PBEsol+DMFT run on CrClBr2 (space group C2/m) finished: long-time d-shell moment in the paramagnet (maximum over sites) = 3.115 μB, max. instantaneous d moment = 3.287 μB
DFT-r2SCAN run on Au2Sb (space group P6_3/mmc, no. 194), (0001) facet, 8.6 Å thick finished: WF = 4.63 eV
DFT-r2SCAN run on Se5SiY5 (space group P-1, no. 2), neutral V_Y center (site 2 of 3), 33-atom supercell, referenced to the pure elements finished: defect formation energy = 3.65 eV
vdW-DF-cx run on H6LiNaSi (space group P312, no. 149), neutral Na_Si center, 72-atom supercell (remark: doubtful) finished: net spin magnetisation per cell = 0.333 μB, maximum local spin moment = 0.015 μB
r2SCAN+SOC run on Mg3Ir2ZnSi2 (space group P3m1), neutral Mg-on-Ir antisite (site 2 of 2), 32-atom cell finished: DOS within ~0.4 eV of EF = 0.185 states/eV per atom
vdW-DF2 run on Hf2Ni2Si3Zr (space group C2/m, no. 12), Pd_Ni center (site 1 of 2), 1 of 12 replaced finished: DOS within ~0.4 eV of EF = 0.519 states/eV per atom
DFT-HSE06 run on Ge2I6Mg (space group C2/m, no. 12) finished: computed Eg^dir = 3.013 eV
TASK run on AgCu3P4Sr2 (space group P-4m2, no. 115), neutral V_Cu center (4-fold site), 30-atom supercell finished: DOS within ~0.4 eV of EF = 0.365 states/eV per atom
revPBE0 run on 6H-zinc sulfide, Mo_Zn center (site 1 of 3), 1 of 18 replaced (remark: doubtful) finished: computed width of the largest electronic gap close to EF = 2.186 eV [expt.: undoped ZnS (6H, P63mc): band gap 3.84 eV]
vdW-DF-cx run on IrRu3 (space group P-6m2, no. 187), (11-20) facet, 6.7 Å thick finished: computed VBM–CBM gap = 0.00 eV
DFT-PBEsol run on strontium orthostannate (space group Cmce, no. 64), K_Sr center, 1 of 8 replaced finished: computed width of the largest electronic gap close to EF = 2.902 eV, computed energy separation between the highest filled and lowest empty states = 0.000 eV [expt.: undoped Sr2SnO4 (Cmce): optical gap 4.6 eV (roughly, at an unstated temperature, by optical absorption)]
MACE-MPA-0 (machine-learned potential) run on MnPt8 (space group I4/mmm), neutral Mn-on-Pt antisite (next to 1 Mn and 11 Pt), 27-atom cell, Pt-rich finished: defect formation energy = 0.64 eV